Simulation summary

* CuAsS (P-3m1), -2.4% biaxial strain in the (10-10) plane: MACE-MPA-0 (machine-learned potential) (remark: without LO-TO splitting) ω_max(Γ) 323 cm-1
* Cu2ZnGeTe4 (I-4), -1.5% biaxial strain in the (001) plane: LDA (remark: without LO-TO splitting) ω_max(Γ) 218 cm-1
* TiGeO4 (Cmmm), at 10 GPa: r²SCAN (remark: without LO-TO splitting) ω_max(Γ) 874 cm-1
* MgZrCo (Cmcm), at 6 GPa: EAM (force field) (remark: doubtful: it relaxed to a cell whose proportions differ from the given one's by over 8%; without LO-TO splitting) ω_max(Γ) 382 cm-1
* BaRuAs (P4/nmm), -1% biaxial strain in the (001) plane: HSE (remark: without LO-TO splitting) ω_max(Γ) 285 cm-1
* Rb2TiCl2I4 (C2/m): GGA-PBEsol (remark: without LO-TO splitting) ω_max(Γ) 349 cm-1
* alpha-GeSe (Pnma), -1% uniaxial strain along [010]: LDA (remark: without LO-TO splitting) ω_max(Γ) 220 cm-1 [observed: unstrained GeSe (gamma, hexagonal layered, P63mc): highest zone-centre phonon 269 cm⁻¹ (Raman spectroscopy)]
* Ga2Te2BrI (Cm): optPBE-vdW (remark: without LO-TO splitting) ω_max(Γ) 264 cm-1
* Ba2YAg5S6 (C2/m), +1% biaxial strain in the (010) plane, other dimensions held: r²SCAN (remark: without LO-TO splitting) ω_max(Γ) 317 cm-1
* Sc6Sn2N (Fm-3m): GGA-PBEsol (remark: without LO-TO splitting) ω_max(Γ) 473 cm-1
* TlCdInI2Br4 (C2): r²SCAN (remark: without LO-TO splitting) ω_max(Γ) 172 cm-1
* ordered Si0.5Ge0.5O2 (P1), at 4 GPa: MACE-MPA-0 (machine-learned potential) (remark: without LO-TO splitting) ω_max(Γ) 1082 cm-1
* ScZrAuZn (P4mm): MACE-MPA-0 (machine-learned potential) (remark: without LO-TO splitting) ω_max(Γ) 196 cm-1
* MnBi2 (Pnnm), on the lattice of MnSb2: GGA-PBEsol (remark: without LO-TO splitting) ω_max(Γ) 316 cm-1
* Y4N2S2Se (C2/m): PET-OMat-S (machine-learned potential) (remark: without LO-TO splitting) ω_max(Γ) 634 cm-1
* BeO (P42/mnm), +4.5% biaxial strain in the (110) plane: r2SCAN+D3(BJ) (remark: without LO-TO splitting) ω_max(Γ) 944 cm-1 [observed: unstrained BeO (bromellite, P63mc): highest zone-centre phonon 1097 cm⁻¹ (Raman)]
* Mg2Cd2STe3 (Cm), at 1.5 GPa: GGA-PBEsol (remark: without LO-TO splitting) ω_max(Γ) 316 cm-1
* Cs2CaCdBi2 (P-4m2): GGA-PBEsol (remark: without LO-TO splitting) ω_max(Γ) 180 cm-1
* SbAsO4 (I41/a): LDA (remark: without LO-TO splitting) ω_max(Γ) 774 cm-1
* As4Se3 (R-3m): rev-vdW-DF2 (remark: without LO-TO splitting) ω_max(Γ) 260 cm-1
* Cu2ZnSiS2Se2 (Fmm2), at 2 GPa: r²SCAN (remark: without LO-TO splitting) ω_max(Γ) 471 cm-1
* NiPt5Fe2 (I4/mmm): r²SCAN (remark: without LO-TO splitting) ω_max(Γ) 228 cm-1
* SrGaSn3 (I4mm): GGA-PBEsol (remark: without LO-TO splitting) ω_max(Γ) 184 cm-1
* NiCuSn4 (P4/mmm): SevenNet-0 (machine-learned potential) (remark: without LO-TO splitting) ω_max(Γ) 134 cm-1
* In2AlGaTe4 (P1): GGA-PBEsol (remark: without LO-TO splitting) ω_max(Γ) 315 cm-1
* CsNaAg2Se2 (P-3m1): PET-OMAD-S (machine-learned potential) (remark: without LO-TO splitting) ω_max(Γ) 170 cm-1
* ordered Ga0.2Al0.8Sb (Cm): r²SCAN (remark: without LO-TO splitting) ω_max(Γ) 323 cm-1
* Lu3ScTe3O4 (Amm2): SevenNet-l3i5 (machine-learned potential) (remark: without LO-TO splitting) ω_max(Γ) 439 cm-1
* Pt7Sn (Fm-3m): HSE (remark: without LO-TO splitting) ω_max(Γ) 190 cm-1
* hcp Ru (P63/mmc), -2% uniaxial strain along [1-100]: r²SCAN (remark: without LO-TO splitting) ω_max(Γ) 256 cm-1
* ordered Sn0.125Ge0.125Si0.75 (P-42m), +2.4% biaxial strain in the (001) plane: r²SCAN (remark: without LO-TO splitting) ω_max(Γ) 455 cm-1
* CaWO4 (I41/a), +3.38% shear strain between [110] and [001]: GGA-PBEsol (remark: without LO-TO splitting) ω_max(Γ) 906 cm-1 [observed: unstrained CaWO4 (I41/a): highest zone-centre phonon 910 cm⁻¹ (spontaneous Raman)]